First-principles data

## orthorhombic ordered W0.75Mo0.25Se2 (Imm2)
GFN1-xTB (tight binding) results
electron effective mass m*: 0.93 m_e

## trigonal ordered Sc0.5Ga0.5N (P3m1)
PET-MAD-S 1.6 (machine-learned potential) results
volume per atom: 10.3 Å³ per atom

## monoclinic ordered In0.75Ga0.125Al0.125P (Pm)
GFN1-xTB (tight binding) results
volume per atom: 25.2 Å³ per atom

## rhombohedral CeGa3B3 (R3m)
r2SCAN results
remark: doubtful: it includes the strain energy of another functional's geometry
heat of formation: 0.06 eV atom⁻¹

## monoclinic ordered Sn0.5Si1.5GeC (Pm), (010)-plane biaxial strain: +1.6%
r2SCAN results
length of lattice vector a: 5.181 Å
b lattice parameter: 3.568 Å
lattice parameter c: 7.364 Å
D_calc: 4.541 g/cm3
mean nearest-neighbour (NN) spacing: 2.060 Å
distance from tin to the closest atom in its first coordination shell: 2.238 Å

## ScLuIn2O6 (I-42m)
r2SCAN results
D_calc: 7.059 g/cm3
mean nearest-neighbour (NN) spacing: 2.120 Å
length of lattice vector a: 5.707 Å
lattice parameter c: 7.881 Å
avg. NN distance at the In site (6 neighbors): 2.102 Å

## rhombohedral ordered Sc0.5Ga0.25Al0.25N (R3m), at a pressure of 9 GPa
PBE results
remark: without LO-TO splitting
highest phonon wavenumber at q = 0 (without LO–TO splitting): 720 cm⁻¹

## rhombohedral HfTaC2 (R-3m)
PBEsol results
length of lattice vector a: 3.189 Å
lattice parameter c: 15.69 Å
D_calc: 13.82 g/cm3
mean nearest-neighbour (NN) spacing: 2.245 Å
experiment: Ta0.5Hf0.5C (alloy, rock salt, Fm-3m): density = 13.6 g/cm³ (X-ray diffraction)

## MoO3-II (P21/m)
LDA results
volume per atom: 11.8 Å³ per atom
experiment: MoO3 (Pnma): volume = 12.68 Å³/atom (293 K, diffraction)

## rhombohedral Rb2SeCl3I3 (R3m), at a pressure of 4 GPa
PBEsol results
volume change: -17.53 %

## rhombohedral Cd2SbCl (R-3m)
PBE results
density of states within about 0.2 eV of the Fermi energy: 0.277 states/eV per atom
average Fermi velocity: 6.797 10⁵ m/s

## hcp Cd (P6_3/mmc), at a pressure of 6 GPa
PBEsol results
remark: without LO-TO splitting
highest phonon wavenumber at q = 0 (without LO–TO splitting): 135 cm⁻¹